First-principles data

1. PtAs2 (Pa-3): DFT (LDA) longitudinal speed of sound 5.18 km/s, transverse speed of sound 2.97 km/s, Debye temperature 376 K [experiment: Debye temperature = 325 K (approximate)]
2. Na2Zn3(SeO3)4 (C2/c): DFT-PBE lattice constant a 12.705 Å, lattice constant b 6.788 Å, lattice constant c 14.953 Å, cell angle β 89.94 degrees
3. cubic perovskite barium zirconate: DFT-PBE highest phonon at Γ with LO-TO splitting 662 cm⁻¹
4. tetragonal thallium monosulfide (I4/mcm): vdW-DF3-opt2 volume 26 Å³/atom [experiment: volume = 25.76 Å³/atom (diffraction)]
5. wulfenite (PbMoO4) (I41/a): rVV10 bulk modulus 74 GPa [experiment: bulk modulus = 71 GPa]
6. K3B6O10Cl (KBOC) (R3m): DFT-r2SCAN formation energy -2.6 eV/atom
7. C15 NbCr2 (Fd-3m): BEEF-vdW, with its ensemble's spread formation energy 0.0 eV/atom [experiment: formation enthalpy = -20.9 kJ/mol (cubic, 298 K)]
8. Pb3(B3O7)(NO3) (Pnma): r2SCANh formation energy -1.7 eV/atom
9. chalcopyrite cadmium germanium arsenide (I-42d): DFT-r2SCAN volume 25 Å³/atom
10. kagome Fe3Sn2 (R-3m): B3LYP magnetic moment 1.7 μB/atom [experiment: net moment = 1.18 μB/atom (roughly, at 5 K)]
11. ferroelectric sodium nitrite: r2SCAN+D4 formation energy -1.0 eV/atom [experiment: formation enthalpy = -359 kJ/mol (rhombic, 298 K)]
12. C15 cerium dialuminide: revPBE bulk modulus 69 GPa [experiment: bulk modulus = 69 GPa]
13. Pb4(BO3)2(SO4) (P21/c): BEEF-vdW volume 16 Å³/atom [experiment: volume = 14.55 Å³/atom (294 K, diffraction)]
14. brannerite-type magnesium metavanadate: HSEsol (remark: it relaxed far from the starting structure) lattice constant a 9.739 Å, lattice constant b 3.481 Å, lattice constant c 6.876 Å, cell angle β 99.70 degrees [experiment: a = 9.28, b = 3.501, c = 6.731 Å (powder, X-ray diffraction, on the paper's own axes)]
15. CdMoTeO6 (cadmium telluromolybdate) (P-421m), after r2SCAN+rVV10 structural relaxation: G₀W₀@r2SCAN calculated band gap 5.0 eV [experiment: band gap = 3.59 eV (tetragonal)]
16. Na3WO4Cl (P4/nmm): vdW-DF-cx formation energy -2.2 eV/atom
17. L21 Co2FeGa: r2SCAN+D4 spin moment of Co 1.31 μB, spin moment of Fe 2.94 μB
18. SmBiW2O9 (Pnma): DFT (LDA) volume 14 Å³/atom [experiment: volume = 14.09 Å³/atom (293 K, diffraction)]
19. BiMg2VO6 (Pnma): B3LYP electronic permittivity 3.53
20. rock-salt scandium nitride (Fm-3m): DFT-r2SCAN lattice constant a 4.498 Å [experiment: a = 4.502 Å (rocksalt)]
21. scheelite-type SrMoO4 (I41/a): SCAN lattice constant a 5.391 Å, lattice constant c 11.902 Å [experiment: a = 5.394, c = 12.019 Å (scheelite, laboratory powder x-ray diffraction)]
22. Mn5Si3-type Zr5Si3 (P63/mcm): HSE06+D3 Debye temperature 519 K [experiment: Debye temperature = 434 K (calorimetric, low-temperature specific heat)]
23. mullite-type Bi2Ga4O9: revPBE lattice constant a 8.148 Å, lattice constant b 8.540 Å, lattice constant c 6.043 Å [experiment: a = 7.46, b = 8.058, c = 5.747 Å (293 K, diffraction, on the paper's own axes)]
24. α-MgH2 (P42/mnm): vdW-DF-cx formation energy -0.2 eV/atom [experiment: formation enthalpy = -75.3 kJ/mol (rutile)]